Calculated properties

When Hg6Cd (R-3) is calculated with r²SCAN, the magnetization M is 0.0 Bohr magnetons per atom.
We ran r²SCAN on orthorhombic HfO₂ (Pmn2₁, #31) and found that its volume is 11 Å³/atom. In experiments on HfO2 (P21/c), the volume is 11.53 Å³/atom (diffraction).
We ran r²SCAN on tetragonal TaCu₃ (P4/mmm, #123) and found that its magnetization M is 0.0 Bohr magnetons per atom.
When orthorhombic Sc₂Te₃ (Fddd, #70) (temperature: 300) is calculated with r²SCAN, the lattice thermal conductivity along [001] at 300 K obtained by solving the BTE with r2SCAN force constants is 3.01 W/(m·K).